HfO6Pb2Sn (space group P4mm) by rev-vdW-DF2 -> calculated min. direct gap 2.579 eV
BRe3 (space group Cmcm), at a pressure of 5 GPa by r²SCAN -> lattice parameter a 2.886 Å, unit-cell parameter b 9.317 Å, c-axis lattice parameter 7.257 Å, ρ_calc 19.38 g cm⁻³, average nearest-neighbor distance 2.220 Å, smallest first-neighbour distance of rhenium 2.206 Å; vs experiment: BRe3 (Cmcm): a = 2.89, b = 9.313, c = 7.258 Å (diffraction, on the paper's own axes); BRe3 (Cmcm) at ambient pressure: density 19.4 g/cm³
ordered In0.5Al0.5ScO3 (space group R3) by GGA-PBEsol -> E_f -2.98 eV atom⁻¹
FeMoTi2 (space group P2/m), -2% uniaxial strain parallel to [001] by GGA-PBE -> D(E) averaged from about 0.2 eV below to about 0.2 eV above EF 1.120 states/eV per atom, Fermi velocity averaged over the Fermi surface 3.087 10⁵ m/s, spin polarization P close to the Fermi level -2.24 %, highest spin magnetic moment among all atomic sites 0.726 μB, energy relative to the unstrained structure 2.575 meV per atom, uniaxial stress σ (positive in tension) -2.770 GPa
O3Y2 (space group R-3c), -1.5% isotropic strain within the (0001) plane by GGA-PBE -> electron band mass 0.48 m₀
B2NP (space group Amm2), at a pressure of 2 GPa by r2SCAN+D3(BJ) -> calculated band gap 0.99 eV
BaBr6Cs4 (space group R-3c), +3.6% uniaxial strain parallel to [11-20] by HSE06@PBE -> calculated band gap 5.32 eV
CuRb5Se3 (space group P-62m) by revPBE+D3(BJ) -> electron band mass 0.27 m₀
ordered SrHf0.5Ti0.5O3 (space group Pmm2), +3% isotropic strain within the (001) plane by r²SCAN (remark: doubtful) -> electron band mass 1.08 m₀
HfZrN2 (space group P4/mmm) by optB88-vdW -> calculated band gap 0.00 eV
Ga4InN6Sc (space group Cm) by GFN1-xTB (tight binding) -> lowest optical-branch frequency at the BZ center (negative for an imaginary mode) 67.52 cm⁻¹
half-Heusler TaFeSb (space group F-43m), +3% uniaxial strain along [110], other dimensions held by GLLB-SC (remark: doubtful) -> hole effective mass (harmonic mean over directions) 0.946 m₀